Computed values

compound	space group	case	theory	result	measured
chalcopyrite CuBS₂	-	(100) in-plane biaxial strain of +0.75%	PBEsol	theoretical smallest direct gap 1.669 eV	unstrained CuBS2 (I-42d): band gap = 3.61 eV (powder, UV-Vis diffuse reflectance)
Y6InAgZn4	I4/mmm	-	MACE-MPA-0 (machine-learned potential)	volume 24 Å³ per atom	-
rhombohedral Rh₃Lu₂Ge	R3̄m, rhombohedral	-	PBEsol	resistivity times mean free path, ρλ (in the basal plane) 22.34 10⁻¹⁶ Ω m²; resistivity times mean free path, ρλ (along c) 6.583 10⁻¹⁶ Ω m²; Poisson's ratio (Hill average) 0.322; longitudinal speed of sound in a polycrystal 4.557 km/s; transverse speed of sound in a polycrystal 2.333 km/s; elastic Debye temperature 304.4 K	-
monoclinic Ge₄I₃Br₅	Cm, monoclinic	-	LDA	bulk modulus 21 GPa	-
Ba4SrTe5	R-3m	+1.2% uniaxial strain along [0001]	HSE06	theoretical smallest direct gap 2.782 eV; energy relative to the unstrained cell 0.647 meV/atom; uniaxial stress, positive in tension 0.413 GPa	-
CaLaAsS	R3m	-	WC	mean electron effective mass 0.32 electron masses	-
tetragonal Mo₂TiNb₂	I4/mmm, tetragonal	-	OFR2	theoretical band gap 0.0 eV	-
Li2O	Fm-3m	-	HSE06@PBE	theoretical smallest direct gap 7.096 eV	-
tetragonal ZnAg₂SiTe₄	I4̄2m, tetragonal	-	HSE06	formation energy -0.3 eV per atom	-
trigonal Ba₃OSe₂	P3̄m1, trigonal	cell parameters taken from Ba₃OS₂	DD-RSH-CAM	theoretical band gap 3.1 eV	-
Sc4AlN5	Immm	-	PBEsol	lowest optical phonon at the zone centre (negative if imaginary) 100.1 cm⁻¹	-
tetragonal Mg₂Be₂SeTe₃	P4̄m2, tetragonal	-	r2SCAN	volume 26 Å³ per atom	-